{"compound": "CSi3", "space_group": "P3m1", "system": "(11-20) surface, 3.4 Å film", "method": "PBE", "ionization energy [eV]": 4.6}
{"compound": "ZrSnSe4", "space_group": "P2/m", "system": "Ga substituting for Sn, under -3% of biaxial strain in the (100) plane ({0001} on the underlying hexagonal axes), 1 in 4", "method": "optB88-vdW", "remark": "doubtful: it includes the strain energy of another functional's geometry", "substitution energy [eV]": -0.1}
{"compound": "rutile titanium dioxide", "space_group": "P42/mnm", "method": "r2SCAN+rVV10", "volume [Å³/atom]": 10, "measured": "volume = 10.41 Å³/atom (diffraction)"}
{"compound": "theophrastite (H2NiO2)", "system": "2D slab, 1 layer", "method": "LDA", "ionization energy [eV]": 2.2}
{"compound": "Cu-Ni-Al compound Cu5NiAl2", "space_group": "Pn-3m", "method": "r2SCAN", "volume [Å³/atom]": 12}
{"compound": "Al5PAs4", "space_group": "I-4", "system": "(100) surface, 17.8 Å film", "method": "PBE", "ionization energy [eV]": 4.8}
{"compound": "thorium ruthenium germanide (ThRu2Ge2)", "space_group": "I4/mmm", "system": "Si on the Ge site, 1 in 10", "method": "PBEsol", "density of states within about 0.4 eV of the Fermi level [states/eV per atom]": 0.486}
{"compound": "yttrium titanium nickel oxide (Y4Ti3NiO12)", "space_group": "P-1", "method": "r2SCAN+rVV10", "remark": "not the ground state; doubtful: it includes the strain energy of another functional's geometry", "formation energy [eV/atom]": -3.4}